Simulation summary

Compound, Space group, experiment, Functional, Result
MgTi3N, Pm-3m, -, r2SCAN, compression modulus 149 GPa
scandium vanadium iron boride (Sc2VFe5B2), "P4/mbm, #127", -, r2SCAN, B 2p orbital occupancy per atom 2.8; band center ε_2p − EF of occupied B states -3.73 eV
CsSnI2Br perovskite, "P4/mmm, #123", "CsSnI2Br (alloy, Pm-3m): band gap = 1.37 eV (film, optical absorption onset); CsSnI2Br (phase not stated): optical gap = 1.37 eV (Tauc plot)", HSE06, "computed smallest direct band-gap energy Eg,dir 0.47 eV; computed E_gap with SO coupling 0.13 eV; computed spin-orbit-corrected direct band-gap energy 0.13 eV"
C14H17NO5, "P2_1, #4", -, HSE06, "computed smallest direct band-gap energy Eg,dir 3.80 eV; computed E_gap with SO coupling 3.75 eV"